Calculated properties

At the rVV10 level, C6H6N2O4Se (Cc, monoclinic) shows an isotropic shear modulus μ (Hill approximation) of 7.25 GPa, an E_VRH of 19.15 GPa and an isotropic Poisson ratio (VRH) of 0.321.
At the Stillinger-Weber (force field) level, ordered Hg0.6Zn0.4Te (Cm, monoclinic) shows an isotropic shear modulus μ (Hill approximation) of 16.46 GPa, an E_VRH of 44.16 GPa, an isotropic Poisson ratio (VRH) of 0.341, a polycrystalline P-wave velocity of 3.074 km s⁻¹, a S-wave velocity of the polycrystalline material of 1.508 km s⁻¹ and a Debye characteristic temperature from elastic data of 159.8 K.
According to PET-OMAD-S (machine-learned potential), ordered InP0.25As0.25Sb0.5 (Ama2, orthorhombic) has an isotropic shear modulus μ (Hill approximation) of 21.66 GPa, an E_VRH of 56.37 GPa, a Γ-point frequency of the computational cell's topmost phonon branch of 281.3 cm-1, a total-energy difference E − E(ordered I-42m) of 2.439 meV/atom, an isotropic Poisson ratio (VRH) of 0.301 and a Vickers hardness HV from an empirical formula of 3.271 GPa.
At the PET-OMat-S (machine-learned potential) level, Te (Pm-3m) (at 1.5 GPa) shows an isotropic shear modulus μ (Hill approximation) of 13.37 GPa, an E_VRH of 37.25 GPa, an elastic constant C11 of 77.44 GPa, an elastic constant C12 of 48.06 GPa, an elastic constant C44 of 12.56 GPa and an isotropic Poisson ratio (VRH) of 0.393. Experimentally, Te (A8, P3121) at ambient pressure has a shear modulus of 16.7 GPa. Experimentally, Te (P3121) at ambient pressure has a Young's modulus of 41 GPa. Experimentally, Te (hexagonal, P3121) at ambient pressure has a Poisson's ratio of 0.33.
At the SevenNet-0 (machine-learned potential) level, CaMgCo4 (F-43m, cubic) shows an isotropic shear modulus μ (Hill approximation) of 26.77 GPa, an E_VRH of 73.64 GPa, an elastic constant C11 of 126.1 GPa, an elastic constant C12 of 84.87 GPa, an elastic constant C44 of 31.87 GPa and an isotropic Poisson ratio (VRH) of 0.376.
According to MACE-MPA-0 (machine-learned potential), NiCo6Ag (P4/mmm, tetragonal) has an isotropic shear modulus μ (Hill approximation) of 83.17 GPa, an E_VRH of 215.7 GPa, an elastic constant C11 of 252.5 GPa, an elastic constant C12 of 145.1 GPa, an elastic constant C13 of 142.0 GPa and an elastic constant C33 of 231.9 GPa.
According to MACE-MPA-0 (machine-learned potential), BaSrLiRuO6 (F-43m) has an isotropic shear modulus μ (Hill approximation) of 39.43 GPa, an E_VRH of 102.7 GPa, an elastic constant C11 of 121.5 GPa, an elastic constant C12 of 69.27 GPa, an elastic constant C44 of 51.99 GPa and an isotropic Poisson ratio (VRH) of 0.302.
At the GGA-PBEsol level, Zr3N4 (Pnma, orthorhombic) shows an isotropic shear modulus μ (Hill approximation) of 96.86 GPa, an E_VRH of 251.8 GPa, an isotropic Poisson ratio (VRH) of 0.300, a polycrystalline P-wave velocity of 7.253 km s⁻¹ and a S-wave velocity of the polycrystalline material of 3.877 km s⁻¹. In experiments on Zr3N4 (Pnma), the Young's modulus is 171.5 GPa (film, mean of five paired hardness and modulus readings).
According to SevenNet-l3i5 (machine-learned potential), TaVGe (I4/mmm, tetragonal) has an isotropic shear modulus μ (Hill approximation) of 38.16 GPa, an E_VRH of 107.1 GPa, an elastic constant C11 of 205.2 GPa, an elastic constant C12 of 196.3 GPa, an elastic constant C13 of 134.0 GPa and an elastic constant C33 of 337.4 GPa.
At the r²SCAN level, CdSc2SnO6 (R3) (on the lattice of MgSc2SnO6) shows an isotropic shear modulus μ (Hill approximation) of 71.32 GPa, an E_VRH of 194.0 GPa, an elastic constant C11 of 358.2 GPa, an elastic constant C12 of 222.4 GPa and an elastic constant C13 of 171.9 GPa.
At the DFT-LDA level, ordered In0.5Ga0.5S0.5Se0.5 (P3m1, trigonal) shows an isotropic shear modulus μ (Hill approximation) of 19.03 GPa, an E_VRH of 47.91 GPa, an elastic constant C11 of 86.62 GPa, an elastic constant C12 of 24.58 GPa and an elastic constant C13 of 18.22 GPa.
According to MACE-MPA-0 (machine-learned potential), CsScS2 (P6_3/mmc, hexagonal) has an isotropic shear modulus μ (Hill approximation) of 28.39 GPa, an E_VRH of 70.83 GPa, an elastic constant C11 of 80.92 GPa, an elastic constant C12 of 27.95 GPa, an elastic constant C13 of 24.44 GPa and an elastic constant C33 of 107.0 GPa.
According to PET-OMat-S (machine-learned potential), TaMo2W3Al2 (C2, monoclinic) has an isotropic shear modulus μ (Hill approximation) of 107.8 GPa, an E_VRH of 276.5 GPa, an isotropic Poisson ratio (VRH) of 0.282, a polycrystalline P-wave velocity of 5.265 km s⁻¹, a S-wave velocity of the polycrystalline material of 2.902 km s⁻¹ and a Debye characteristic temperature from elastic data of 383.2 K.
At the r²SCAN level, Ga3Al5As3Sb5 (R3m) shows an isotropic shear modulus μ (Hill approximation) of 35.90 GPa, an E_VRH of 89.83 GPa, an elastic constant C11 of 112.4 GPa, an elastic constant C12 of 36.65 GPa, an elastic constant C13 of 29.70 GPa and an elastic constant C33 of 124.5 GPa.
At the MACE-MPA-0+D3(BJ) (machine-learned potential) level, Lu2CCl2 (P-3m1, trigonal) (lattice parameters set to Sc2CCl2 values) shows an isotropic shear modulus μ (Hill approximation) of 34.39 GPa, an E_VRH of 89.32 GPa, an elastic constant C11 of 153.3 GPa, an elastic constant C12 of 62.48 GPa, an elastic constant C13 of 36.43 GPa and an elastic constant C33 of 106.3 GPa.
At the PET-OMat-S (machine-learned potential) level, NbTiMoCo (P4mm, tetragonal) shows an isotropic shear modulus μ (Hill approximation) of 48.06 GPa, an E_VRH of 132.2 GPa, an elastic constant C11 of 268.7 GPa, an elastic constant C12 of 147.0 GPa, an elastic constant C13 of 112.6 GPa and an elastic constant C33 of 301.7 GPa.
At the SevenNet-0 (machine-learned potential) level, W2CoPt4Cu (P4/mmm, tetragonal) shows an isotropic shear modulus μ (Hill approximation) of 67.89 GPa, an E_VRH of 187.4 GPa, an elastic constant C11 of 300.1 GPa, an elastic constant C12 of 219.3 GPa, an elastic constant C13 of 232.4 GPa and an elastic constant C33 of 426.8 GPa.
At the MACE-MPA-0 (machine-learned potential) level, Sr2LaNbO6 (C2/m, monoclinic) shows an isotropic shear modulus μ (Hill approximation) of 43.25 GPa, an E_VRH of 115.9 GPa, an isotropic Poisson ratio (VRH) of 0.340, a polycrystalline P-wave velocity of 5.775 km s⁻¹, a S-wave velocity of the polycrystalline material of 2.843 km s⁻¹ and a Debye characteristic temperature from elastic data of 380.3 K.
According to GGA-PBEsol, Zr5Ru4In (P4/mmm, tetragonal) has an isotropic shear modulus μ (Hill approximation) of 67.92 GPa, an E_VRH of 178.6 GPa, an elastic constant C11 of 303.8 GPa, an elastic constant C12 of 81.79 GPa, an elastic constant C13 of 127.0 GPa and an elastic constant C33 of 188.0 GPa.
At the Stillinger-Weber (force field) level, Hg5ZnSe5Te (Pmm2) shows an isotropic shear modulus μ (Hill approximation) of 19.34 GPa, an E_VRH of 51.66 GPa, an isotropic Poisson ratio (VRH) of 0.336, a polycrystalline P-wave velocity of 3.161 km s⁻¹, a S-wave velocity of the polycrystalline material of 1.571 km s⁻¹ and a Debye characteristic temperature from elastic data of 172.7 K.
According to SevenNet-l3i5 (machine-learned potential), Nb5MoCo4 (P4/mmm) has an isotropic shear modulus μ (Hill approximation) of 27.17 GPa, an E_VRH of 77.91 GPa, an elastic constant C11 of 217.6 GPa, an elastic constant C12 of 190.1 GPa, an elastic constant C13 of 169.7 GPa and an elastic constant C33 of 276.3 GPa.
According to MACE-MPA-0 (machine-learned potential), PtCoAl (C2/m, monoclinic) has an isotropic shear modulus μ (Hill approximation) of 62.36 GPa, an E_VRH of 168.8 GPa, an isotropic Poisson ratio (VRH) of 0.353, a polycrystalline P-wave velocity of 4.861 km s⁻¹, a S-wave velocity of the polycrystalline material of 2.314 km s⁻¹ and a Debye characteristic temperature from elastic data of 326.6 K.
According to PET-OMAD-S (machine-learned potential), Li2MoS4 (Fd-3m, cubic) has an isotropic shear modulus μ (Hill approximation) of 17.92 GPa, an E_VRH of 46.90 GPa, an elastic constant C11 of 70.94 GPa, an elastic constant C12 of 25.68 GPa, an elastic constant C44 of 15.33 GPa and an isotropic Poisson ratio (VRH) of 0.308.
According to PET-MAD-S 1.6 (machine-learned potential), SrPbW2S8 (I-4, tetragonal) has an isotropic shear modulus μ (Hill approximation) of 13.27 GPa, an E_VRH of 35.81 GPa, an elastic constant C11 of 60.85 GPa, an elastic constant C12 of 35.43 GPa, an elastic constant C13 of 29.38 GPa and an elastic constant C33 of 50.07 GPa.
At the PET-OMat-S (machine-learned potential) level, SnAg3Au3In5 (P3m1, trigonal) shows an isotropic shear modulus μ (Hill approximation) of 15.88 GPa, an E_VRH of 43.63 GPa, an elastic constant C11 of 74.59 GPa, an elastic constant C12 of 47.13 GPa, an elastic constant C13 of 46.44 GPa and an elastic constant C33 of 89.92 GPa.
At the PET-OMat-S (machine-learned potential) level, Pt3Ni2CuAl6 (Cmmm) shows an isotropic shear modulus μ (Hill approximation) of 45.20 GPa, an E_VRH of 124.1 GPa, an isotropic Poisson ratio (VRH) of 0.373, a polycrystalline P-wave velocity of 4.872 km s⁻¹, a S-wave velocity of the polycrystalline material of 2.195 km s⁻¹ and a Debye characteristic temperature from elastic data of 308.1 K.
According to PET-MAD-S 1.6 (machine-learned potential), In2Al4As5Bi (P3m1, trigonal) has an isotropic shear modulus μ (Hill approximation) of 30.28 GPa, an E_VRH of 77.62 GPa, an elastic constant C11 of 100.9 GPa, an elastic constant C12 of 43.52 GPa, an elastic constant C13 of 29.80 GPa and an elastic constant C33 of 126.0 GPa.
According to MACE-MPA-0 (machine-learned potential), SrCoCuZn (R3m, rhombohedral) has an isotropic shear modulus μ (Hill approximation) of 28.77 GPa, an E_VRH of 72.44 GPa, an elastic constant C11 of 132.7 GPa, an elastic constant C12 of 48.05 GPa, an elastic constant C13 of 10.90 GPa and an elastic constant C33 of 76.17 GPa.
At the MACE-MPA-0 (machine-learned potential) level, SrZnSi2O6 (R-3, rhombohedral) shows an isotropic shear modulus μ (Hill approximation) of 59.69 GPa, an E_VRH of 154.4 GPa, an elastic constant C11 of 302.8 GPa, an elastic constant C12 of 111.6 GPa, an elastic constant C13 of 28.80 GPa and an elastic constant C33 of 215.8 GPa.
At the r2SCAN+D3(BJ) level, P2Te3 (P-3m1, trigonal) (lattice parameters set to As2Te3 values) shows an isotropic shear modulus μ (Hill approximation) of 13.66 GPa, an E_VRH of 31.69 GPa and an isotropic Poisson ratio (VRH) of 0.160.
According to GGA-PBEsol, CuH (Fm-3m) (remark: doubtful: the k-mesh, or the interpolation on it, may be too coarse) has an isotropic shear modulus μ (Hill approximation) of 41.75 GPa, an E_VRH of 114.9 GPa, an elastic constant C11 of 188.1 GPa, an elastic constant C12 of 137.2 GPa and an elastic constant C44 of 58.21 GPa.
At the vdW-DF-C09 level, Bi2OS2 (P4/nmm, tetragonal) shows an isotropic shear modulus μ (Hill approximation) of 31.94 GPa, an E_VRH of 83.24 GPa, an elastic constant C11 of 138.6 GPa, an elastic constant C12 of 78.05 GPa and an elastic constant C13 of 40.00 GPa.